Simulation summary

| Formula | Symmetry | System | Theory | Calculated electronic band gap [eV] | expt. |
|---|---|---|---|---|---|
| orthorhombic VW3N4 | Amm2, #38 | - | HSE03+SOC | 0.0 | - |
| AgNCO | Cmcm | +2% biaxial strain in the (100) plane, other dimensions held | r²SCAN+D3(BJ) | 2.4 | unstrained AgNCO (Cmcm): optical gap 4.0 eV (optical) |
| tetragonal BeSnGe2P4 | I-4, #82 | - | HSE06 | 0.0 | - |
| hexagonal BaNiO3 | P63mc, #186 | -3% strain applied along the [11-20] axis | HISS | 3.5 | - |
| orthorhombic TiAuAl | Immm, #71 | - | PBEsol | 0.0 | - |
| orthorhombic Hf2N2S | Immm, #71 | -1.2% strain applied along the [010] axis | LDA | 2.0 | - |
| cubic ReCu4In | F-43m, #216 | - | r2SCAN | 0.0 | - |
| trigonal ZrRuI6 | P31m, #157 | - | LDA | 0.9 | - |
| TaRuAs | F-43m | - | HSE06 | 1.3 | - |
| In5P3As2 | R3m | - | r2SCAN | 0.6 | In5P3As2 (alloy, F-43m): band gap 0.93 eV (film, 4 K, photoluminescence) |
| monoclinic Lu4S4TeSe | C2/m, #12 | - | HSE06 | 2.6 | - |
| tetragonal Zn4Cu2Ga | I4/mmm, #139 | - | HSEsol | 0.0 | - |
| wurtzite ZnSe | P63mc | -1% biaxial strain in the (11-20) plane | r2SCAN | 2.0 | unstrained ZnSe (wurtzite, P63mc): band gap 2.8 eV (0 K, direct) |
| rhombohedral In2Al2AsP3 | R3m, #160 | - | HISS+SOC | 1.7 | - |
| orthorhombic Sr2Ca2AsS2Cl | Imm2, #44 | - | HSE06 | 1.9 | - |
| hexagonal AgAlO2 | P63/mmc, #194 | (11-20) plane strained biaxially by -0.75% | M06-2X | 6.6 | unstrained AgAlO2 (β, cristobalite type): band gap 2.95 eV |
| ZrTi3S8 | R-3m | at 3 GPa | PBEsol | 0.0 | - |
| trigonal Mg6Ir2Cu | P-3m1, #164 | - | HSE06 | 0.0 | - |
| cubic PdAl2 | Fm-3m, #225 | (001) plane strained biaxially by +2.4% | HSE06 | 0.0 | - |
| cubic HfVF6 | Fm-3m, #225 | - | SCAN | 2.3 | - |
| monoclinic ZrSe3 | P21/m, #11 | (001) plane strained biaxially by +3% | HSE03+SOC | 1.1 | unstrained ZrSe3 (ZrSe3 type, P21/m): optical gap 1.25 eV |
| trigonal In3GaAl2N6 | P3m1, #156 | - | rev-vdW-DF2 | 0.4 | - |
| monoclinic Rb3LaI6 | C2/m, #12 | - | DD-RSH-CAM | 6.1 | - |
| zinc blende BAs | - | -3% strain applied along the [001] axis | HSE06 | 1.2 | unstrained BAs (F-43m): band gap 1.8 eV (approximate value) |